DFT results

| crystal | symmetry | functional | remark | magnetic moment [μB per atom] | lab value |
|---|---|---|---|---|---|
| Er2CuGe6 | Amm2, #38 | r2SCAN meta-GGA | 4f moments left out | 0.00 | - |
| NiCd4Zn3Sn8Sb16 | I-4, #82 | r2SCANh | - | 0.00 | - |
| Er3PdSn3 | C2/m, #12 | r2SCAN meta-GGA | 4f moments left out | 0.00 | - |
| TbBi3Se6 | P21/m, #11 | r2SCAN+rVV10 | 4f moments left out | 0.00 | - |
| TiV2O7 | Pa-3, #205 | r2SCANh | - | 0.00 | - |
| InSiS3 | P-31m | HSE06+D3 | - | 0.00 | - |
| cubic K2Sn2O3 | - | r2SCAN meta-GGA | - | 0.00 | - |
| BiCu2O4 | I41/a | r2SCAN meta-GGA | - | 0.00 | - |
| AgCuZnSiTe4 | I-4 | HSE06+D3 | - | 0.00 | - |
| perovskite CuSeO3 | Pnma, #62 | r2SCAN meta-GGA | - | 0.20 | saturation moment per atom 0.14 μB (powder, magnetometry) |
| ZrTa3C4 | I4/mmm, #139 | r2SCAN meta-GGA | - | 0.00 | - |
| Tm4N3Se | R-3m, #166 | HSE06 hybrid DFT | 4f moments left out | 0.00 | - |
| KHf4S8 | R-3m, #166 | r2SCAN+rVV10 | - | 0.00 | - |
| YRu2CP | Cmcm, #63 | r2SCAN+rVV10 | - | 0.00 | - |
| Ti3TaIn2C2 | P3m1 | r2SCAN+rVV10 | - | 0.00 | - |
| YAsO3 | Pnma, #62 | HSE06 hybrid DFT | - | 0.00 | - |